Simulation summary

L21 Rh₂MnSb by TM -> volume 15.1 Å³ per atom
InLu₃S (Pm-3m) by PET-MAD-S 1.6 (machine-learned potential) -> volume 24.9 Å³ per atom
Ni₆VTa (Cmmm) by HSE -> volume 11.4 Å³ per atom
GaIr (P6₃/mmc) by MACE-MPA-0 (machine-learned potential) -> volume 16.3 Å³ per atom; vs experiment: GaIr (Pm-3m): volume 13.55 Å³/atom (diffraction)
VNbN (P4/nmm) by HSE12+SOC -> volume 11.4 Å³ per atom
LuNaO₂ (P6₃/mmc), +2% uniaxial strain along [1-100] by r²SCAN -> volume 13.4 Å³ per atom
Al₃NPAs (P3m1), +1% uniaxial strain along [1-100] by r2SCAN+D4 -> volume 17.5 Å³ per atom
PbS2 (Pbcn) by MACE-MPA-0 (machine-learned potential) (remark: doubtful) -> volume 26.6 Å³ per atom